Simulation summary

[r²SCAN+D3(BJ)-ATM] CdZnSe₂ [P3m1], (112̄0)-oriented surface, 6.2 Å film: ionization energy = 6.1 eV
[PBE+D3] CuGaS2 [Pmn21], (100) surface, 3.8 Å film: ionization energy = 5.2 eV
[PBEsol] Ga4AlP5 [R3m], (11-20) surface, 7.7 Å film: ionization energy = 5.5 eV
[PW91] HfSnO4 [Cmmm], (100) surface, 13.6 Å film: ionization energy = 7.5 eV
[vdW-DF-C09] SnSiS₂Se₂, sheet (remark: doubtful): ionization energy = 5.8 eV
[revPBE+D3(BJ)] hexagonal Rb₃Sb, (0001)-oriented surface, 16.7 Å film: ionization energy = 2.0 eV [observed: Rb3Sb (P63/mmc): ionisation energy = 2.2 eV (film, effective photoemission threshold of photocathode)]
[LDA] Ga₄AlP₂As₃ [I4̄m2], (100)-oriented surface, 7.9 Å film: ionization energy = 5.3 eV
[PBEsol+D3] CuPt-type InGaAs₂, (112̄0)-oriented surface, 6.2 Å film: ionization energy = 5.0 eV
[PBE] wurtzite ZnTe [P6₃mc], (112̄0)-oriented surface, 8.7 Å film: ionization energy = 5.4 eV [observed: ZnTe (phase not stated): ionisation energy = 5.76 eV (photothreshold)]
[r2SCAN] 3C-AlN, (110)-oriented surface, 9.3 Å film: ionization energy = 5.9 eV [observed: AlN (P63mc): ionisation energy = 9.5 eV (air-exposed epitaxial film, unchanged after sputter and anneal, synchrotron ARUPS)]
[HSE06@PBE] 3C-GaP, (110)-oriented surface, 11.7 Å film: ionization energy = 5.8 eV [observed: ionisation energy = 6.01 eV ((110) face)]
[PBEsol] orthorhombic MgSiN₂, (100)-oriented surface, 10.6 Å film: ionization energy = 4.8 eV
[PBEsol] TiSiO₄ [Pmn2₁], (100)-oriented surface, 4.2 Å film: ionization energy = 6.6 eV
[PBE+D3(BJ)] Sb2S3 [R-3m], sheet, 2 layers: ionization energy = 5.6 eV
[HSEsol] B3 AlSb, (110)-oriented surface, 13.1 Å film: ionization energy = 5.3 eV [observed: ionisation energy = 5.22 eV (single crystal, (110) face, 2e+17 carriers per cm³, 300 K, p-type, photoemission threshold)]
[HSE06] Mg2ZnO3 [P-3m1], (11-20) surface, 9.0 Å film: ionization energy = 5.6 eV